DFT results

## Ce7Ni3 (space group P63mc)
RPBE results
C33: 61.3 GPa
C44: 16.5 GPa
C66: 16.3 GPa

## rock-salt calcium selenide
PBEsol results
C33: 118 GPa
C44: 27.4 GPa
C66: 27.4 GPa

## chalcopyrite silver gallium selenide (space group I4̄2d)
r2SCAN+D4 results
C33: 68.1 GPa
C44: 17.7 GPa
C66: 27.0 GPa
experiment: C33 = 70.7 GPa (inelastic neutron scattering), C44 = 21.2 GPa (inelastic neutron scattering), C66 = 24.7 GPa (inelastic neutron scattering)

## Re2P (space group Pnma)
HSE06+D3 results
C33: 616 GPa
C44: 269 GPa
C66: 220 GPa

## aluminum oxyhydroxide (space group Pmn2₁)
rev-vdW-DF2 results
C33: 346 GPa
C44: 168 GPa
C66: 126 GPa

## BaMn₂P₂ (space group I4/mmm)
r2SCANh results
C33: 90.8 GPa
C44: 24.8 GPa
C66: 40.0 GPa

## cubic magnesium stannide
r2SCAN+rVV10 results
C33: 89.7 GPa
C44: 40.6 GPa
C66: 40.6 GPa
experiment: C44 = 36.6 GPa (sound velocities)

## triiron silicide (space group Fm3̄m)
optB86b-vdW results
C33: 307 GPa
C44: 151 GPa
C66: 151 GPa
experiment: C44 = 135 GPa (single crystal, 293 K, ultrasonic)

## chalcopyrite copper indium telluride
r2SCAN+D3 results
C33: 69.2 GPa
C44: 30.3 GPa
C66: 30.7 GPa

## Nb₂AlC MAX phase (space group P6₃/mmc)
BLYP results
C33: 261 GPa
C44: 122 GPa
C66: 99.7 GPa

## colquiriite-type LiSAF
HSE06 results
C33: 103 GPa
C44: 43.1 GPa
C66: 32.2 GPa

## dimorphite (tetraarsenic trisulfide)
vdW-DF2 results
C33: 11.7 GPa
C44: 4.8 GPa
C66: 4.7 GPa